Calculated properties

## Re2LaSi2 (Imma)
r²SCAN results
atomic volume: 18.5 Å³ per atom
observed: volume 18.08 Å³/atom (diffraction)

## manganese diphosphide (Pnnm)
r²SCAN results
atomic volume: 13.6 Å³ per atom

## Na2AuP (Cmcm)
r²SCAN results
atomic volume: 21.3 Å³ per atom

## FeIrPt6 (I4/mmm)
r²SCAN results
atomic volume: 14.8 Å³ per atom

## SnLaSe (I4/mmm)
r²SCAN+rVV10 results
atomic volume: 28.2 Å³ per atom

## In3ZnRh2Mg3 (P-62m)
r²SCAN results
atomic volume: 18.3 Å³ per atom

## La2Nb2O5Se2 (I4/mmm)
r²SCAN results
atomic volume: 18.0 Å³ per atom

## Rb3YAs2S8 (P21)
r²SCAN+rVV10 results
atomic volume: 27.4 Å³ per atom